{"formula": "K6Cl5Br", "sg": "C2/m", "xc": "PET-OMat-S (machine-learned potential)", "formation energy [eV atom⁻¹]": -2.1}
{"formula": "GaAlNP", "sg": "P3m1", "xc": "AM05", "remark": "doubtful: it includes the strain energy of another functional's geometry", "formation energy [eV atom⁻¹]": -0.5}
{"formula": "RhSn", "sg": "P2_13", "xc": "DFT-LDA", "formation energy [eV atom⁻¹]": -0.5}
{"formula": "GeBi2Te4", "sg": "R3m", "case": "free-standing 2D crystal, 1-layer-thick film", "xc": "r2SCAN meta-GGA", "remark": "doubtful: it includes the strain energy of another functional's geometry", "formation energy [eV atom⁻¹]": -0.2}
{"formula": "MgV2O6 (magnesium metavanadate)", "sg": "Amm2", "experiment": "MgV2O6 (C2/m): formation enthalpy -2208.3 kJ/mol (298 K)", "xc": "r2SCAN meta-GGA", "formation energy [eV atom⁻¹]": -2.6}
{"formula": "YAuGe", "sg": "P6_3mc", "xc": "DFT (PBE)", "formation energy [eV atom⁻¹]": -0.9}
{"formula": "2H-aluminum nitride", "experiment": "formation enthalpy -318 kJ/mol (hexagonal, 298 K)", "xc": "r2SCAN meta-GGA", "formation energy [eV atom⁻¹]": -1.6}
{"formula": "TaNbN2", "sg": "C2", "xc": "DFT (PBE)", "formation energy [eV atom⁻¹]": -1.1}
{"formula": "ordered Ga0.5Al0.125In0.375N", "sg": "R-3m", "xc": "PBEsol+D3", "remark": "doubtful: it includes the strain energy of another functional's geometry", "formation energy [eV atom⁻¹]": -0.4}
{"formula": "ordered Cd0.6Hg0.2Mg0.1Zn0.1Se", "sg": "P1", "xc": "DFT (PBE)", "remark": "doubtful: it includes the strain energy of another functional's geometry", "formation energy [eV atom⁻¹]": -0.6}
{"formula": "SrSi (strontium monosilicide)", "sg": "Cmcm", "experiment": "formation enthalpy -103.4 kJ/mol (powder, 298 K, Knudsen effusion mass spectrometry and weight loss)", "xc": "DFT-LDA", "formation energy [eV atom⁻¹]": -0.5}
{"formula": "PI3 (phosphorus triiodide)", "sg": "R-3", "experiment": "PI3 (P63): formation enthalpy -10.9 kcal/mol (298 K, relative to white phosphorus)", "xc": "PBE+D3(BJ)", "formation energy [eV atom⁻¹]": -0.4}
{"formula": "ScHfSi", "sg": "P6_3/mmc", "xc": "DFT (PBEsol)", "formation energy [eV atom⁻¹]": -0.6}
{"formula": "Ta3In5", "sg": "Im-3m", "xc": "DFT (PBE)", "remark": "doubtful: it includes the strain energy of another functional's geometry", "formation energy [eV atom⁻¹]": 0.5}
{"formula": "ordered Sc0.75Ga0.25N", "sg": "I4/mmm", "xc": "r2SCAN meta-GGA", "formation energy [eV atom⁻¹]": -1.6}
{"formula": "HfScW2Mo2", "sg": "Imm2", "xc": "r2SCAN meta-GGA", "formation energy [eV atom⁻¹]": -0.1}